Simulation summary

r2SCAN+SOC predicts that LaTi₇Ni₄ (Imm2, No. 44) (well-separated dopants) (remark: doubtful: it includes the strain energy of another functional's geometry) has a pair interaction energy E_int (negative values indicate attraction) of -0.457 eV.

MACE-MPA-0 (machine-learned potential) gives beta-dichromium nitride (P3̄1m, No. 162) a volume of 9.3 Å³ per atom. In experiments on it, the volume is 9.97 Å³/atom (diffraction).